DFT results

Na₃V₆O₁₃ (C2/m, #12) by PBE+U → largest local spin magnetic moment μ_spin 1.480 μ_B
HfNbTi2O8 (Pmmm), -1% biaxial strain in the (100) plane by DFT-PBE → largest local spin magnetic moment μ_spin 0.165 μ_B, E(ε) − E(0) 2.701 meV/atom, mean in-plane stress σ_∥ (positive = tensile) -3.473 GPa
SrNiAlO₄ (C2, #5) by PBE+U → largest local spin magnetic moment μ_spin 2.030 μ_B
CoTa₂O₆ (C2/m, #12), -0.8% biaxial strain parallel to (001) by DFT-PBEsol → largest local spin magnetic moment μ_spin 2.596 μ_B, E(ε) − E(0) 1.367 meV/atom, mean in-plane stress σ_∥ (positive = tensile) -2.030 GPa
Na₅MnO₄ (Pmn2₁, #31) by PBE+U → largest local spin magnetic moment μ_spin 3.760 μ_B
K₃MoCl₆ (Fm3̄m, #225) by HSE06@PBE → largest local spin magnetic moment μ_spin 2.307 μ_B
BiNi₂GaO₆ (R3, #146) by DFT-r2SCAN → largest local spin magnetic moment μ_spin 1.630 μ_B
Rb₃MnCo₂F₉ (P6₃/mmc, #194) by DFT-r2SCAN → largest local spin magnetic moment μ_spin 4.640 μ_B
VSnS₄ (P3m1, #156), -1% biaxial strain parallel to (0001) by DFT (LDA) → largest local spin magnetic moment μ_spin 0.978 μ_B
SrCr2SiO6 (Cc) by DFT-r2SCAN → largest local spin magnetic moment μ_spin 2.950 μ_B
KNaFeF₄ (Fmm2, #42) by PBEsol+U → largest local spin magnetic moment μ_spin 3.366 μ_B
V₃WS₄Se₄ (P6̄m2, #187) by DFT-HSE06 → largest local spin magnetic moment μ_spin 1.232 μ_B
lacunar spinel Mo₄AlS₈ (F4̄3m, #216), at 4.5 GPa by AM05 (remark: doubtful: the smearing may have much effect on the result) → largest local spin magnetic moment μ_spin 0.006 μ_B
CaNdV2O5 (P4/mmm), on the lattice of BaNdV2O5 by DFT-PBEsol → largest local spin magnetic moment μ_spin 3.017 μ_B
Cu₂V₄O₁₁ (C2/m, #12) by PBE+U → largest local spin magnetic moment μ_spin 0.000 μ_B
CuZnS2 (P-6m2) by DFT (LDA) (remark: doubtful: differences from other cells or methods may come from unequal k-meshes, smearings or other settings) → largest local spin magnetic moment μ_spin 0.002 μ_B
V₉Co₃Ge₇ (P6̄, #174) by DFT-PBE → largest local spin magnetic moment μ_spin 0.000 μ_B
MnAl₂O₄ spinel (Fd3̄m, #227) by SCAN (remark: not the ground state) → largest local spin magnetic moment μ_spin 4.466 μ_B [experimental value: ordered moment 3.91 μB (cubic, for Mn, 4.2 K)]
Mn₃Cu₃GaO₈ (C2/m, #12) by PBE+U → largest local spin magnetic moment μ_spin 3.920 μ_B
CdV2F12 (I-42d) by DFT-r2SCAN → largest local spin magnetic moment μ_spin 0.000 μ_B
Mg₃FeSi₂O₈ (Pmc2₁, #26), -1% biaxial strain parallel to (001) by DFT-r2SCAN → largest local spin magnetic moment μ_spin 3.657 μ_B, E(ε) − E(0) 2.153 meV/atom, mean in-plane stress σ_∥ (positive = tensile) -3.053 GPa
eskolaite (Cr₂O₃), ε_[112̄0] = +2.25%, uniaxial by PBE+U → largest local spin magnetic moment μ_spin 2.918 μ_B [experimental value: unstrained Cr2O3 (corundum, R-3c): ordered moment 2.8 μB (for Cr, neutron diffraction)]
Fe₂OSe (P4/mmm, #123) by DFT-HSE06 (remark: not the ground state) → largest local spin magnetic moment μ_spin 3.610 μ_B
Mn₆Ga₅Si₂ (P6̄2m, #189) by DFT-PBE → largest local spin magnetic moment μ_spin 2.550 μ_B
CoBr₂ (P3̄m1, #164) by DFT-PBEsol → largest local spin magnetic moment μ_spin 2.388 μ_B [experimental value: ordered moment 2.86 μB (for Co, 4.2 K)]
YNi3Al4O12 (Im-3) by DFT-r2SCAN → largest local spin magnetic moment μ_spin 0.950 μ_B
Li2NiW2O8 (P-1) by DFT-r2SCAN → largest local spin magnetic moment μ_spin 1.690 μ_B [experimental value: ordered moment 1.8 μB (for Ni, at 1.5 K, by neutron diffraction, on a powder)]
CdMnTe2 (Cmmm), +2% biaxial strain in the (100) plane, other dimensions held by PBE+rVV10L+U → largest local spin magnetic moment μ_spin 4.545 μ_B
ScCo₂Ge₂ (Pbcm, #57) by DFT-PBE → largest local spin magnetic moment μ_spin 0.000 μ_B
Na₃IrNi₂O₆ (C2/m, #12) by PBE+U → largest local spin magnetic moment μ_spin 1.740 μ_B
Cs2TlVO4 (P21/m) by PBE+U → largest local spin magnetic moment μ_spin 0.000 μ_B
TiF3, sheet, +1% biaxial strain in its plane by DFT-r2SCAN → largest local spin magnetic moment μ_spin 0.910 μ_B, E(ε) − E(0) 0.414 meV/atom, average in-plane stress σ_2D (+ tensile, − compressive) 0.599 N/m